rev-vdW-DF2 predicts that TiMoAl [P63/mmc] (on the lattice of TiNbAl) has a DOS near EF (about ±0.2 eV) of 0.626 states/eV per atom.

r2SCAN+SOC predicts that ReB2-type ruthenium diboride [P63/mmc] ([0001] axis strained uniaxially by +2%) has a DOS near EF (about ±0.2 eV) of 0.345 states/eV per atom and a uniaxial stress (tension positive) of 14.84 GPa.

rev-vdW-DF2 predicts that BiAu3S4 [I-42m] has a DOS near EF (about ±0.2 eV) of 0.665 states/eV per atom.

GGA-PBEsol predicts that Mo4CoNb [Cmm2] ((001)-plane biaxial strain: +0.8%) has a DOS near EF (about ±0.2 eV) of 0.761 states/eV per atom, an elastic strain energy of 2.365 meV/atom and a direction-averaged in-plane stress σip (positive for tension) of 3.104 GPa.

HSE06 gives Al3W2 [P4/m] a DOS near EF (about ±0.2 eV) of 0.460 states/eV per atom.

BEEF-vdW gives AlNi2Mg [P4/mmm] a DOS near EF (about ±0.2 eV) of 0.558 states/eV per atom and an average Fermi velocity of 5.137 10⁵ m/s.

GGA-PBEsol gives SnAuCu [I4/mmm] a DOS near EF (about ±0.2 eV) of 0.288 states/eV per atom.

r²SCAN gives fluorite-type PtSn2 [Fm-3m] a DOS near EF (about ±0.2 eV) of 0.317 states/eV per atom, an average Fermi velocity of 9.340 10⁵ m/s, a ħω_p (directional average) of 5.896 eV and an orientationally averaged ρλ figure of merit of 14.61 10⁻¹⁶ Ω m².

r²SCAN predicts that Mg3VRh4 [P4/mmm] has a DOS near EF (about ±0.2 eV) of 0.299 states/eV per atom.

LDA predicts that Zn6MoZr [P4/mmm] has a DOS near EF (about ±0.2 eV) of 0.667 states/eV per atom.

BEEF-vdW predicts that SrYGa [I4/mmm] has a DOS near EF (about ±0.2 eV) of 0.438 states/eV per atom.

r²SCAN gives BaAu3Ga [I4mm] a DOS near EF (about ±0.2 eV) of 0.427 states/eV per atom, a ħω_p (directional average) of 4.041 eV, an unscreened plasma energy in the basal plane of 4.325 eV, a c-axis Drude plasma frequency of 3.401 eV, an orientationally averaged ρλ figure of merit of 20.89 10⁻¹⁶ Ω m² and a basal-plane ρλ of 18.84 10⁻¹⁶ Ω m².

OFR2 gives TiIr7 [Fm-3m] (+2% biaxial strain in the (001) plane, other dimensions held) a DOS near EF (about ±0.2 eV) of 0.660 states/eV per atom, an elastic strain energy of 26.63 meV/atom and a direction-averaged in-plane stress σip (positive for tension) of 14.63 GPa.

HSE06 predicts that AuB [P4/nmm] has a DOS near EF (about ±0.2 eV) of 0.260 states/eV per atom and an average Fermi velocity of 7.548 10⁵ m/s.

r2SCAN+SOC predicts that ordered PbSi0.25Ge0.75 [P3m1] ((10-10)-plane biaxial strain: -0.75%) has a DOS near EF (about ±0.2 eV) of 0.154 states/eV per atom.

r²SCAN gives Hf5Te [C2/m] a DOS near EF (about ±0.2 eV) of 0.732 states/eV per atom.

r²SCAN gives MnPd2Pb [Fm-3m] (on the lattice of MnPd2Sn) a DOS near EF (about ±0.2 eV) of 0.391 states/eV per atom, an average Fermi velocity of 8.032 10⁵ m/s, a spin polarization near EF of -6.08 % and a largest atomic spin magnetic moment of 4.286 Bohr magnetons.

HSE12s predicts that MoPt2Au [P4/mmm] (on the lattice of MoPt2Cu) has a DOS near EF (about ±0.2 eV) of 0.381 states/eV per atom and an average Fermi velocity of 6.735 10⁵ m/s.

WC gives D03 Fe3Ge a DOS near EF (about ±0.2 eV) of 0.862 states/eV per atom, an average Fermi velocity of 2.884 10⁵ m/s, a spin polarization near EF of -18.01 % and a largest atomic spin magnetic moment of 2.568 Bohr magnetons. Experimentally, Fe3Ge (Pm-3m) has an ordered moment of 2.2 μB (for Fe, magnetization and Mossbauer spectroscopy).

r²SCAN gives HfCuAg [I4mm] (on the lattice of HfAuAg) a DOS near EF (about ±0.2 eV) of 0.553 states/eV per atom, an average Fermi velocity of 2.435 10⁵ m/s, a ħω_p (directional average) of 2.641 eV, an unscreened plasma energy in the basal plane of 2.760 eV, a c-axis Drude plasma frequency of 2.383 eV and an orientationally averaged ρλ figure of merit of 23.40 10⁻¹⁶ Ω m².

GGA-PBEsol gives PtSi [C2/m] a DOS near EF (about ±0.2 eV) of 0.295 states/eV per atom, an average Fermi velocity of 10.71 10⁵ m/s, a ħω_p (directional average) of 7.766 eV and an orientationally averaged ρλ figure of merit of 9.323 10⁻¹⁶ Ω m². As measured, PtSi (Pnma) has a plasma energy of 3.69 eV (film, IR ellipsometry).

SOGGA predicts that MgNi4Sb [C2/m] has a DOS near EF (about ±0.2 eV) of 0.708 states/eV per atom.

HSE06 predicts that Cu4AuZr [F-43m] ((111)-plane biaxial strain: +1.6%) has a DOS near EF (about ±0.2 eV) of 0.416 states/eV per atom, an elastic strain energy of 5.946 meV/atom and a direction-averaged in-plane stress σip (positive for tension) of 4.070 GPa.

GGA-PBEsol predicts that Zn4In3Pd [P4/mmm] has a DOS near EF (about ±0.2 eV) of 0.330 states/eV per atom.